We ran MACE-MPA-0 (machine-learned potential) on CrInNa2O4 (C2/m, no. 12) and found that its shear modulus (Hill average) is 62.51 GPa, its Young's modulus (Hill average) is 154.7 GPa, its Poisson's ratio (Hill average) is 0.238, its longitudinal speed of sound in a polycrystal is 6.141 km/s, its transverse speed of sound in a polycrystal is 3.602 km/s and its elastic Debye temperature is 520.4 K.

When Ga7As2Sb5 (R3m, no. 160) is calculated with PET-MAD-S 1.6 (machine-learned potential), the shear modulus (Hill average) is 32.69 GPa, the Young's modulus (Hill average) is 81.34 GPa, the elastic constant C11 is 100.4 GPa, the elastic constant C12 is 31.65 GPa, the elastic constant C13 is 25.21 GPa and the elastic constant C33 is 112.4 GPa.

When IrCo3Si8 (Cmmm) is calculated with SevenNet-0 (machine-learned potential), the shear modulus (Hill average) is 14.94 GPa and the Young's modulus (Hill average) is 43.47 GPa.

When dyscrasite (Ag3Sb) (Pmm2, no. 25) is calculated with PET-OMat-S (machine-learned potential), the shear modulus (Hill average) is 16.15 GPa, the Young's modulus (Hill average) is 44.89 GPa, the Poisson's ratio (Hill average) is 0.390, the longitudinal speed of sound in a polycrystal is 3.123 km/s, the transverse speed of sound in a polycrystal is 1.329 km/s and the elastic Debye temperature is 164.2 K.

When Sn2CuPd (P-3m1, no. 164) is calculated with SevenNet-0 (machine-learned potential), the shear modulus (Hill average) is 15.19 GPa, the Young's modulus (Hill average) is 43.15 GPa, the elastic constant C11 is 100.3 GPa, the elastic constant C12 is 89.70 GPa, the elastic constant C13 is 73.97 GPa and the elastic constant C33 is 138.4 GPa.

We ran PET-OMat-S (machine-learned potential) on BiLi2SbS6 (R-3, no. 148) and found that its shear modulus (Hill average) is 8.82 GPa, its Young's modulus (Hill average) is 23.31 GPa, its elastic constant C11 is 36.87 GPa, its elastic constant C12 is 19.19 GPa, its elastic constant C13 is 13.25 GPa and its elastic constant C33 is 32.33 GPa.

When Cu3Au-type Ir3V (cell parameters taken from TaIr3) is calculated with SevenNet-l3i5 (machine-learned potential), the shear modulus (Hill average) is 107.6 GPa, the Young's modulus (Hill average) is 276.9 GPa, the elastic constant C11 is 313.0 GPa, the elastic constant C12 is 167.7 GPa, the elastic constant C44 is 140.1 GPa and the Poisson's ratio (Hill average) is 0.286.

We ran PET-OMat-S (machine-learned potential) on NiCoPd2O4 (P2/m, no. 10) and found that its shear modulus (Hill average) is 68.14 GPa and its Young's modulus (Hill average) is 180.5 GPa.

When rock salt MgS is calculated with PET-OMat-S (machine-learned potential), the shear modulus (Hill average) is 51.28 GPa, the Young's modulus (Hill average) is 124.1 GPa, the elastic constant C11 is 135.7 GPa, the elastic constant C12 is 39.05 GPa, the elastic constant C44 is 53.35 GPa and the Poisson's ratio (Hill average) is 0.210.

We ran MACE-MPA-0 (machine-learned potential) on LaMg2Al3 (P6/mmm) (on the lattice of LaPd2Al3) and found that its shear modulus (Hill average) is 60.12 GPa, its Young's modulus (Hill average) is 151.8 GPa, its elastic constant C11 is 155.8 GPa, its elastic constant C12 is 54.29 GPa, its elastic constant C13 is 82.21 GPa and its elastic constant C33 is 245.8 GPa.

In experiments on Ti0.8Hf0.2N (alloy, Fm-3m), the Young's modulus is 447 GPa (film, Berkovich nanoindentation). When Ti4HfN5 (I4/m, no. 87) is calculated with PET-OMat-S (machine-learned potential), the shear modulus (Hill average) is 145.6 GPa, the Young's modulus (Hill average) is 368.9 GPa, the elastic constant C11 is 486.2 GPa, the elastic constant C12 is 154.7 GPa, the elastic constant C13 is 142.1 GPa and the elastic constant C33 is 525.4 GPa.

When Ta3SiC4 (P-43m, no. 215) is calculated with PET-OMat-S (machine-learned potential), the shear modulus (Hill average) is 55.35 GPa, the Young's modulus (Hill average) is 151.9 GPa, the elastic constant C11 is 251.1 GPa, the elastic constant C12 is 172.4 GPa and the elastic constant C44 is 69.58 GPa.

We ran PET-OMat-S (machine-learned potential) on ZnCdSiTe4 (Aem2, no. 39) and found that its shear modulus (Hill average) is 14.91 GPa, its Young's modulus (Hill average) is 37.41 GPa, its highest zone-centre vibration of the computed cell is 361.2 cm⁻¹ and its energy relative to the I-4 order is 1.772 meV/atom.

We ran PET-MAD-S 1.6 (machine-learned potential) on Ga2Al3P4As (R3m, no. 160) and found that its shear modulus (Hill average) is 46.25 GPa, its Young's modulus (Hill average) is 115.5 GPa, its elastic constant C11 is 146.6 GPa, its elastic constant C12 is 45.95 GPa, its elastic constant C13 is 36.56 GPa and its elastic constant C33 is 158.5 GPa.

We ran DFT-PBEsol on Zn2STe (P3m1, no. 156) and found that its shear modulus (Hill average) is 27.07 GPa, its Young's modulus (Hill average) is 70.66 GPa, its elastic constant C11 is 98.24 GPa, its elastic constant C12 is 43.47 GPa and its elastic constant C13 is 36.51 GPa.

When Ni5PtFeMn (Imma, no. 74) is calculated with MACE-MPA-0 (machine-learned potential), the shear modulus (Hill average) is 100.1 GPa, the Young's modulus (Hill average) is 258.2 GPa, the highest zone-centre vibration of the computed cell is 266.6 cm⁻¹, the energy relative to the Amm2 order is 3.159 meV/atom, the Poisson's ratio (Hill average) is 0.290 and the longitudinal speed of sound in a polycrystal is 5.710 km/s.

We ran GFN1-xTB (tight binding) on Ti6CN5 (P2/m, no. 10) and found that its shear modulus (Hill average) is 108.6 GPa and its Young's modulus (Hill average) is 283.1 GPa.

When Cd2SSe (R3m, no. 160) is calculated with Stillinger-Weber (force field), the shear modulus (Hill average) is 35.93 GPa, the Young's modulus (Hill average) is 89.13 GPa, the elastic constant C11 is 107.8 GPa, the elastic constant C12 is 33.72 GPa, the elastic constant C13 is 30.07 GPa and the elastic constant C33 is 111.5 GPa.

When PdZrSi2 (Pmn21, no. 31) is calculated with PET-OMat-S (machine-learned potential), the shear modulus (Hill average) is 52.92 GPa, the Young's modulus (Hill average) is 141.4 GPa, the Poisson's ratio (Hill average) is 0.336, the longitudinal speed of sound in a polycrystal is 5.681 km/s, the transverse speed of sound in a polycrystal is 2.825 km/s and the elastic Debye temperature is 375.4 K.

In experiments on AlSb (F-43m), the shear modulus is 32.5 GPa (isotropic average) and the Young's modulus is 83 GPa (polycrystal, 298 K). We ran PET-OMat-S (machine-learned potential) on AlSb (Cmcm, no. 63) and found that its shear modulus (Hill average) is 10.97 GPa, its Young's modulus (Hill average) is 29.93 GPa and its energy relative to the zinc blende structure is 174.2 meV/atom.

We ran MACE-MPA-0 (machine-learned potential) on Sn4S5Se3 (R3m, no. 160) and found that its shear modulus (Hill average) is 22.47 GPa, its Young's modulus (Hill average) is 55.39 GPa, its elastic constant C11 is 69.13 GPa, its elastic constant C12 is 20.64 GPa, its elastic constant C13 is 14.80 GPa and its elastic constant C33 is 72.09 GPa.

When Zn5Pd5EuK (Cmm2, no. 35) is calculated with PET-OMat-S (machine-learned potential), the shear modulus (Hill average) is 35.87 GPa, the Young's modulus (Hill average) is 93.34 GPa, the Poisson's ratio (Hill average) is 0.301, the longitudinal speed of sound in a polycrystal is 4.033 km/s, the transverse speed of sound in a polycrystal is 2.151 km/s and the elastic Debye temperature is 269.4 K.

When Si9C (Cm, no. 8) is calculated with PET-OMAD-S (machine-learned potential), the shear modulus (Hill average) is 59.49 GPa, the Young's modulus (Hill average) is 149.2 GPa, the Poisson's ratio (Hill average) is 0.254, the Vickers hardness (empirical estimate) is 8.983 GPa, the longitudinal speed of sound in a polycrystal is 8.509 km/s and the transverse speed of sound in a polycrystal is 4.885 km/s.

We ran SevenNet-0 (machine-learned potential) on Ge2ZrTiO6 (R3m) and found that its shear modulus (Hill average) is 27.85 GPa, its Young's modulus (Hill average) is 75.76 GPa, its elastic constant C11 is 176.3 GPa, its elastic constant C12 is 100.5 GPa, its elastic constant C13 is 49.63 GPa and its elastic constant C33 is 108.4 GPa.